DFT results

| Crystal | Space group | System | Functional | Remark | ω_max(Γ) [cm^-1] | lab value |
|---|---|---|---|---|---|---|
| ZrTaSi4 | C2/m | - | SevenNet-0 (machine-learned potential) | without LO-TO splitting | 386 | - |
| AsS4Ta | #65 | - | MACE-MPA-0 (machine-learned potential) | without LO-TO splitting | 361 | - |
| willemite-II N4Si3 | - | - | PBE | without LO-TO splitting | 906 | N4Si3 (beta, P63/m): highest zone-centre phonon = 1045 cm⁻¹ (ceramic, 300 K, micro-Raman) |
| Ge2SSe | - | sheet, -1% biaxial strain in its plane | PBE | without LO-TO splitting | 307 | - |
| hexagonal-diamond Ge | P63/mmc | +1% uniaxial strain along [11-20], other dimensions held | LDA | without LO-TO splitting | 295 | unstrained Ge (4-layer polytype, P63/mmc): highest zone-centre phonon = 299 cm⁻¹ (powder, Raman) |
| ordered Cs0.25K0.75 | #225 | - | r²SCAN | without LO-TO splitting | 65 | - |
| HSn | #131 | - | PBEsol | without LO-TO splitting | 980 | - |
| dhcp Al | #194 | - | PBE | without LO-TO splitting | 314 | - |
| Al3AsS3 | #160 | - | MACE-MPA-0 (machine-learned potential) | without LO-TO splitting | 298 | - |
| GaIn2N3 | #164 | - | LDA | without LO-TO splitting | 574 | - |
| CZr | #225 | on the lattice of TaC | PET-OMat-S (machine-learned potential) | without LO-TO splitting | 525 | - |
| AsILuRb | #160 | at 4 GPa | PBEsol | without LO-TO splitting | 187 | - |